crystal	symmetry	system	functional	remark	result	measured
tetragonal Ir2 Ni1 Si1(0 0 1) slab	I4/mcm, No. 140	-	r2SCAN	-	specific surface energy 2.74 J m⁻²	-
monoclinic C2 Sm2 Te1(1 0 0) slab	C2/c, No. 15	slab: large	the study of adsorption in HSE06+D4 (starting from r2SCAN's structures)	-	ΔE_H* (HSE06+D4) -0.23 eV	-
Bi15V16SbO64	I-4m2	-	r2SCAN	-	calculated density 6.18 g/cm3; energy relative to the most stable decomposition products 7 meV/atom; E_coh per atom 5.16 eV atom⁻¹	-
cubic Al1 O6 Sc3	Ia-3, No. 206	-	r2SCAN	-	magnetic moment 0.00 μB/atom	-
trigonal Ba7 O48 Ru16 V1	P31m, No. 157	-	r2SCAN	-	B0 81 GPa	-
V6NiSi	Pm-3	(312) surface	r2SCAN	-	specific surface energy 2.70 J m⁻²	-
tetragonal Pd5 Sb1 Se1	P4/mmm, No. 123	-	r2SCAN	-	magnetic moment 0.00 μB/atom	-
SrGdBi	I4/mmm	-	r2SCAN+rVV10	-	formation energy per atom -0.91 eV atom⁻¹	-
monoclinic ordered Mg0.8Zn0.2O	C2/m, No. 12	-	G0W0 from r2SCAN, before the exciton	-	calculated fundamental gap from G0W0 without electron–hole interaction 6.54 eV	-
UNi8	I4/mmm	(211) surface, no spin	r2SCAN	-	work function φ 4.14 eV	-
V20RuSi4C7	Cmm2	-	r2SCAN	-	magnetic moment 0.00 μB/atom	-
monoclinic In5 P3 Te3(0 1 0) slab	Pc, No. 7	-	RPBE	relaxed again to a volume 9% larger than its try's	H adsorption energy (RPBE) 0.68 eV	-
tetragonal Ge1 Mo1 Si1	P4/nmm, No. 129	elements: metals	r2SCAN	-	lowest antisite pair formation energy 0.18 eV	-
tetragonal Pd2 Ru1 Ta1	P4/mmm, No. 123	-	r2SCAN	-	G-modulus 122 GPa; modulus of elasticity 315 GPa	-
tetragonal Al1 Ru1 Ti2	P4/mmm, No. 123	-	r2SCAN	-	B0 163 GPa	-
NbSe2Cl2	P-1	Ru on Se's site	r2SCAN+rVV10, against HSE06's band edges	-	donor depth below Ec 1.20 eV; energy of the defect's acceptor level (E_VBM = 0) 0.91 eV; depth of the defect's deepest level from the nearer band edge 0.91 eV	-
cubic Ce1 Ir2(3 1 1) slab	Fd-3m, No. 227	-	r2SCAN	-	specific surface energy 1.80 J m⁻²	-
monoclinic C3 Mo2 Zr2(3 1 -1) slab	C2/m, No. 12	-	the study of adsorption in HSE06 (starting from r2SCAN's structures)	-	HSE06-calculated hydrogen adsorption energy ΔE_H -1.00 eV; HSE06-calculated chlorine adsorption energy ΔE_Cl -2.32 eV; E_ads(H) − E_ads(Cl) (HSE06) 1.32 eV	-
Cs3Fe2Cl9	P-3m1	-	r2SCAN+U+rVV10	-	atomic volume 27.5 Å³ per atom	Cs3Fe2Cl9 (P63/mmc): volume 28.79 Å³/atom (diffraction)
Sr6Cd5	I4/mmm	(001) surface	r2SCAN	on (001), next to Sr	kinetic barrier to dissociative adsorption of NH3 gas with the r2SCAN meta-GGA 0.38 eV; NH3 dissociation barrier relative to the adsorbed molecule at the r2SCAN level 1.00 eV; ETS(NH3 dissociation, r²SCAN) 0.377 eV	-
orthorhombic Ge1 O32 Sn16 Ti7	I222, No. 23	-	r2SCANh	-	formation energy per atom -2.12 eV atom⁻¹	-
Pd7Ga3	C2/m	neutral Pd vacancy, Pd-rich	r2SCAN	-	defect formation energy 1.29 eV	-
Na2Ag4In3	P-3m1	-	r2SCAN	-	atomic volume 20.5 Å³ per atom	-
rhombohedral ordered Hf0.5Zr1.5N	R-3m, No. 166	-	r2SCAN+rVV10	-	magnetic moment 0.00 μB/atom	-
orthorhombic Bi1 Ga1 O3	Pcca, No. 54	-	r2SCAN+rVV10, averaged at 300 K	-	average hole effective mass 1.61 mₑ	-
tetragonal Ag2 Hg1 Sn1 Te4(1 0 0) slab	I-4, No. 82	-	the study of adsorption in HSE06 (starting from r2SCAN+rVV10's structures)	-	HSE06 adsorption energy of CO -0.25 eV	-
Sm2TlTe	Cmcm	-	r2SCAN+rVV10	-	atomic volume 29.8 Å³ per atom	-
Hf15NbO32	P1	-	HSE06	-	calculated VBM–CBM gap 1.95 eV	-
monoclinic As7 Bi1 F48 N8 S16	C2/m, No. 12	-	rev-vdW-DF2	-	magnetic moment 0.00 μB/atom	-
cubic As1 Ni1 Se1	P213, No. 198	-	r2SCAN	-	atomic volume 16.6 Å³ per atom	volume 16.66 Å³/atom (diffraction)
ReSbO6	R-3	(01-12) surface	the study of adsorption in HSE06+D4 (starting from r2SCAN's structures)	-	ΔE_H* (HSE06+D4) -1.02 eV	-
monoclinic Ag7 Cd16 Ga8 S32 Tl1(0 1 0) slab	Cm, No. 8	-	r2SCAN	perhaps lowered by a distortion	specific surface energy 0.62 J m⁻²	-